DFT results

TaNiSi₃ (#10) by HSE -> calculated bandgap 0.00 eV
SnS (#38) by r²SCAN+rVV10 -> calculated bandgap 0.00 eV; vs observed: SnS (orthorhombic, Pnma): band gap = 1.08 eV (single crystal, 300 K, indirect, optical absorption)
LiLa₂FeO₆ (#148), (11-20) biaxial strain, ε_∥ = -3%, ε_⊥ = 0 by GGA-PBEsol (remark: not the ground state) -> magnetic moment 0.30 μ_B/atom
VCoSi (#166) by HISS+SOC -> V/N 12.9 Å³/atom; vs observed: VCoSi (Pnma): volume = 12.23 Å³/atom (293 K, diffraction)